First-principles data

1. Cu: DFT-PBEsol bulk elastic modulus 170 GPa [measured: bulk modulus = 140 GPa (fcc)]
2. Bi2TeSe (space group P3m1, no. 156): PET-OMAD-S+D3(BJ) (machine-learned potential) bulk elastic modulus 48 GPa
3. Zn2BeCdSe2Te2 (space group Cmm2, no. 35): SevenNet-0+D3(BJ) (machine-learned potential) bulk elastic modulus 56 GPa
4. Cd3SbAs (space group Cmme, no. 67): PET-MAD-S 1.6 (machine-learned potential) bulk elastic modulus 45 GPa
5. Al5Ga2As7 (space group C2, no. 5), C2 order with 48% unlike pairs: GFN1-xTB (tight binding) bulk elastic modulus 64 GPa
6. L12 SnPt3 (space group Pm-3m, no. 221): PET-MAD-S 1.6 (machine-learned potential) bulk elastic modulus 177 GPa
7. AlSc2YN4 (space group I4/mmm, no. 139): PET-OMat-S (machine-learned potential) bulk elastic modulus 185 GPa
8. Hg2Re2O7 (space group Fd-3m): PET-OMat-S (machine-learned potential) bulk elastic modulus 173 GPa
9. Ga2Sb2PAs3 (space group Cm): PET-OMat-S (machine-learned potential) bulk elastic modulus 46 GPa
10. MgCd2HgTe4 (space group Pm): PET-OMat-S (machine-learned potential) bulk elastic modulus 34 GPa
11. CoMn2AuO4 (space group Pmmm, no. 47): MACE-MPA-0 (machine-learned potential) bulk elastic modulus 140 GPa
12. L12 Ru3Nb, at 7.5 GPa: optB88-vdW bulk elastic modulus 302 GPa
13. In4Ag3 (space group I4/mmm, no. 139): MACE-MPA-0 (machine-learned potential) bulk elastic modulus 42 GPa
14. AgCu3O2 (space group R-3m): DFT-PBEsol bulk elastic modulus 89 GPa
15. ZrHfCo4Si4 (space group C2/m, no. 12): PET-OMat-S (machine-learned potential) bulk elastic modulus 180 GPa
16. Co (space group Fm-3m): DFT-PBE bulk elastic modulus 207 GPa [measured: bulk modulus = 182 GPa (300 K)]
17. SrMgS2 (space group R-3m): PET-MAD-S 1.6 (machine-learned potential) bulk elastic modulus 63 GPa
18. Zr2LaNaO6 (space group P4/mmm, no. 123): DFT-PBEsol bulk elastic modulus 168 GPa
19. Ga2NP (space group P3m1, no. 156): MACE-MPA-0 (machine-learned potential) bulk elastic modulus 67 GPa
20. SnGe4 (space group I-4m2, no. 119): SevenNet-l3i5 (machine-learned potential) bulk elastic modulus 56 GPa
21. InTlNa2 (space group F-43m, no. 216): PET-OMat-S (machine-learned potential) bulk elastic modulus 16 GPa
22. CeRbOSe (space group Pmm2, no. 25): MACE-MPA-0 (machine-learned potential) bulk elastic modulus 20 GPa
23. TiZr2N3 (space group P-3m1, no. 164): DFT-PBEsol bulk elastic modulus 273 GPa
24. Mg3PAs (space group Pmm2, no. 25): PBE+D3 bulk elastic modulus 53 GPa